SnGe3Si2N8 in Pm by PET-OMat-S (machine-learned potential) => G$_H$ 72.89 GPa, Young's modulus E in the Hill approximation 186.3 GPa
body-centered cubic niobium metal by r2SCAN meta-GGA => average DOS within approximately ±0.2 eV of the Fermi level 1.449 states/eV per atom, mean Fermi speed 5.868 10⁵ m/s
MgI$_2$ (magnesium iodide) in P4$_2$/nmc by DFT-LDA => calculated minimum vertical band gap 2.849 eV
SnCo$_4$Mn$_2$Sb in R-3m by PET-OMat-S (machine-learned potential) (remark: without LO-TO splitting) => ω$_{max}$(Γ) 242 1/cm
MgCu2 in P6/mmm by r2SCAN meta-GGA => theoretical density 5.926 g/cc, average distance from each atom to its closest neighbor 2.543 angstrom, lattice constant a 4.189 angstrom, lattice constant c 2.791 angstrom, average nearest-neighbor distance at the 12-coordinate Mg site 2.792 angstrom; vs experiment: MgCu2 (Fd-3m): density = 5.76 g/cm³ (single crystal, 298 K)
CrSi (chromium monosilicide) in P6$_3$/mmc, ferromagnetic (11-20) sheets with alternating magnetization by r2SCAN meta-GGA (remark: doubtful: it includes the strain energy of another functional's geometry) => energy relative to the FM-initialized state 119.1 meV per Cr atom
InScYN$_3$ in P3m1, shear strain of +4.5% between the [11-20] and [1-100] directions by PBE0 => calculated band gap 2.8 eV
SnAgAl$_3$ in Cm, at a pressure of 2.5 GPa by DFT (PBE) => average DOS within approximately ±0.2 eV of the Fermi level 0.388 states/eV per atom
Mn$_2$NiS$_4$ in Fd-3m by DFT (PBEsol) => theoretical density 4.730 g/cc, average distance from each atom to its closest neighbor 2.178 angstrom, lattice constant a 9.411 angstrom, average nearest-neighbor distance at the 6-coordinate Mn site 2.301 angstrom
In$_5$Sb$_4$As in R3m by DFT (PBEsol) => lattice constant a 4.553 angstrom, lattice constant c 55.73 angstrom, theoretical density 5.656 g/cc, average distance from each atom to its closest neighbor 2.765 angstrom, d$_{min}$(As–first shell) 2.643 angstrom, longest As–X distance (X = first-shell neighbor) 2.732 angstrom
Mo$_3$Nb$_3$C$_4$ in P4mm, at a pressure of 7.5 GPa by DFT-LDA => average DOS within approximately ±0.2 eV of the Fermi level 0.483 states/eV per atom
Y3InC in Pm-3m, -1.2% biaxial strain in the (110) plane by r2SCAN meta-GGA => V/N 23 Å³ per atom
Ag$_2$ClF in P4/mmm by AM05 => calculated minimum vertical band gap 2.249 eV
Ge$_2$CO$_6$ in C222 by AM05 => m$_e$* 0.49 m_e
Ni$_2$PdPt$_3$Fe$_2$ in Pmm2, uniaxial strain ε = -0.8% along [001] by EAM (force field) => V/N 13 Å³ per atom
NbSe$_2$ (niobium diselenide), free-standing 2D crystal, +2.4% in-plane biaxial strain by r2SCAN meta-GGA (remark: without LO-TO splitting) => ω$_{max}$(Γ) 279 1/cm
MgZnO2 in P3m1, -1.5% biaxial strain in the (0001) plane by PET-OMAD-S (machine-learned potential) => energy difference ΔE with respect to the unstrained lattice 3.500 meV per atom, avg. in-plane stress (+ = tension) -3.282 GPa
PtOSe in P3m1 by rVV10 => V/N 16 Å³ per atom
B1 rubidium chloride by DFT (PBE) => V/N 38 Å³ per atom; vs experiment: volume = 35.63 Å³/atom (diffraction)
Al$_2$BiLaO$_6$ in P4/mmm by WC => calculated minimum vertical band gap 3.214 eV
stannite-type CFTSe by r2SCAN meta-GGA (remark: not the ground state) => net magnetic moment μ 0.5 μB/atom
CuPt-ordered In$_2$PAs, biaxial ε$_∥$ = +1.5%, (0001) plane by GFN1-xTB (tight binding) => energy difference ΔE with respect to the unstrained lattice 3.748 meV per atom, avg. in-plane stress (+ = tension) 1.458 GPa
Ti$_2$CN in P4/mmm, at a pressure of 4 GPa by DFT (PBEsol) (remark: without LO-TO splitting) => ω$_{max}$(Γ) 621 1/cm
Pb$_2$Sb$_2$Te$_5$ in Cm by DFT (PBE) (remark: doubtful: it includes the strain energy of another functional's geometry) => ΔE$_f$ -0.2 eV per atom
antifluorite lithium selenide in Fm-3m by DFT (PBE) => lattice constant a 6.005 angstrom, theoretical density 2.848 g/cc, average distance from each atom to its closest neighbor 2.600 angstrom; vs experiment: a = 6.017 Å (295 K), density = 2.91 g/cm³
Pd$_2$PtTiSi$_4$ in Pm, uniaxial strain ε = -1% along [010] by DFT (PBE) => calculated band gap 0.0 eV
HgCd$_2$BeS$_4$ in Pm by revPBE => ΔE$_f$ -0.6 eV per atom
Ba2SrTi3O9 in Cmmm, -1% biaxial strain in the (001) plane by r2SCAN meta-GGA => m$_e$* 0.62 m_e
NbZrSi2O8 in I-4m2 by SevenNet-0 (machine-learned potential) => ΔE$_f$ -2.8 eV per atom
Al$_2$Rb$_2$SO$_3$ in R-3m by SevenNet-0 (machine-learned potential) (remark: without LO-TO splitting) => ω$_{max}$(Γ) 933 1/cm
Zr$_3$HfSe$_8$ in P-43m, at a pressure of 1 GPa by GFN1-xTB (tight binding) => V/N 23 Å³ per atom
rock-salt scandium mononitride, uniaxial strain ε = +1.2% along [110] by DFT (PBE) => V/N 12 Å³ per atom; vs experiment: unstrained ScN (Fm-3m): volume = 10.94 Å³/atom (diffraction)